First-principles data

rVV10 run on triclinic CsTaOBrCl3 (space group P1) finished: cell parameter a = 3.973 angstrom, b = 6.559 angstrom, c-axis lattice parameter = 8.088 angstrom, density = 4.521 g/cm³, mean nearest-neighbor separation = 2.414 angstrom
r²SCAN run on V5Al (space group Cmmm), at 20 GPa finished: cell parameter a = 4.179 angstrom, b = 11.98 angstrom, c-axis lattice parameter = 2.960 angstrom, density = 6.310 g/cm³, mean nearest-neighbor separation = 2.450 angstrom, minimum first-shell distance around Al = 2.561 angstrom
r2SCAN+D3(BJ) run on rhombohedral MgVI4 (space group R-3m) finished: cell parameter a = 4.116 angstrom, c-axis lattice parameter = 40.95 angstrom, density = 4.834 g/cm³, mean nearest-neighbor separation = 2.882 angstrom
r²SCAN run on TaPd2 (space group Immm) finished: cell parameter a = 2.876 angstrom, b = 3.839 angstrom, c-axis lattice parameter = 8.443 angstrom, density = 14.03 g/cm³, mean nearest-neighbor separation = 2.774 angstrom [observed: a = 2.896, b = 3.79, c = 8.397 Å (diffraction, on the paper's own axes)]
HSE06 run on Rb3BAs2 (space group C2/c) finished: cell parameter a = 9.874 angstrom, b = 9.520 angstrom, c-axis lattice parameter = 9.632 angstrom, density = 3.269 g/cm³, mean nearest-neighbor separation = 2.605 angstrom, lattice angle β of the conventional cell = 110.6 ° [observed: a = 9.772, b = 9.443, c = 9.649 Å (on the paper's own axes), density 3.334 g/cm³ (monoclinic, single crystal, X-ray density)]
r²SCAN run on monoclinic Li2PtO3 (space group C2/m), at p = 10 GPa finished: cell parameter a = 5.096 angstrom, b = 8.815 angstrom, c-axis lattice parameter = 4.904 angstrom, density = 8.255 g/cm³, mean nearest-neighbor separation = 2.022 angstrom, minimum first-shell distance around O = 2.007 angstrom [observed: Li2PtO3 (C2/m): a = 5.184 Å (on the paper's own axes)]
r²SCAN run on orthorhombic ordered Ga0.25Al0.25In0.5P0.25As0.75 (space group Pmm2) finished: cell parameter a = 4.111 angstrom, b = 8.249 angstrom, c-axis lattice parameter = 5.858 angstrom, density = 4.866 g/cm³, mean nearest-neighbor separation = 2.477 angstrom
PBEsol run on InGa2N3 (space group Imm2), +2% biaxial strain in the (100) plane finished: cell parameter a = 3.239 angstrom, b = 10.08 angstrom, c-axis lattice parameter = 4.762 angstrom, density = 6.330 g/cm³, mean nearest-neighbor separation = 2.002 angstrom, minimum first-shell distance around In = 2.142 angstrom